DFT results

AgAlCdTe3 [C2221] by hybrid DFT (HSE06) => calculated band gap 1.81 eV
BiRhTe [P213] by G0W0 with spin-orbit coupling => calculated band gap 0.58 eV
Ba7MoNb4O20 [P3m1] by hybrid DFT (HSE06) => calculated band gap 4.01 eV
CsO3TbZn [Cmcm] by hybrid DFT (HSE06) (remark: 4f levels left out) => calculated band gap 4.52 eV
BiMg3Sb [P3m1] by DFT (r2SCAN) => calculated band gap 0.43 eV
Bi4Te3S3 [R3m] by hybrid DFT (HSE06) => calculated band gap 0.66 eV; vs experiment: Bi2Te1.5S1.5 (alloy, R-3m): band gap 0.2 eV (ARPES at 10-80 K)
stillwellite-type lead borophosphate by hybrid DFT (HSE06) => calculated band gap 6.06 eV
In2AsP [P-4m2] by hybrid DFT (HSE06) => calculated band gap 0.89 eV
lithium selenogallate [Pna21] by DFT (r2SCAN) => calculated band gap 2.69 eV; vs experiment: band gap 3.34 eV (single crystal, 298 K)
MgB2O4 [C2/c] by HSE06 with spin-orbit coupling => calculated band gap 8.87 eV
Ag2CdGeS2Te2 [C2] by hybrid DFT (HSE06) => calculated band gap 1.05 eV
Ag2BeSiTe4 [I-4] by HSE06+D3 => calculated band gap 1.81 eV
tristrontium aluminate [I4/mmm] by r2SCAN+rVV10 => calculated band gap 2.61 eV; vs experiment: Sr3Al2O6 (Pa-3): band gap 6.3 eV
O7Sc2Ti2 [Fd-3m] by r2SCAN+rVV10 => calculated band gap 2.77 eV
N5Sr2W2 [Ima2] by hybrid DFT (HSE06) => calculated band gap 0.00 eV
Tb4PtZn3 [P4/mmm] by DFT (r2SCAN) (remark: 4f levels left out) => calculated band gap 0.00 eV